DFT results

When potassium iron oxide (KFeO2) in Pbca is calculated with LAK, the Fe spin moment is 3.63 μB. In the lab, KFeO2 (Pbca) shows an ordered moment of 3.91 μB (for Fe).
When mullite-type Fe4Bi2O9 is calculated with hybrid DFT (HSE06), the Fe spin moment is 3.99 μB and the O spin moment is 0.18 μB. In experiments on Fe4Bi2O9 (Pbam), the ordered moment is 3.52 μB (single crystal, for Fe, 15 K, single-crystal neutron diffraction).
We ran B3LYP on barium bismuth iron sulfide (Ba2BiFeS5) in Pnma and found that its Fe spin moment is 3.62 μB. As measured, it has an ordered moment of 3.78 μB (orthorhombic Pnma, for Fe, neutron powder diffraction).
We ran B3LYP on kieserite-type FeSO4·H2O and found that its Fe spin moment is 3.46 μB.
When L10 FePt in P4/mmm is calculated with DFT (r2SCAN), the Fe spin moment is 3.29 μB and the Pt spin moment is 0.40 μB. In experiments on it, the ordered moment is 2.8 μB (for Fe, by neutron diffraction, on a bulk sample).
When iron germanide (Fe2Ge3) in P-4c2 is calculated with MS2, the Fe spin moment is 1.11 μB.
When PbO-type FeTe is calculated with revPBE+D3, the Fe spin moment is 2.06 μB. Experiment gives it an ordered moment of 2 μB (for Fe).
We ran DFT (r2SCAN) on iron germanide (FeGe2) in I4/mcm and found that its Fe spin moment is 2.08 μB. In the lab, it shows an ordered moment of 1 μB (for Fe, 4.2 K, approximate).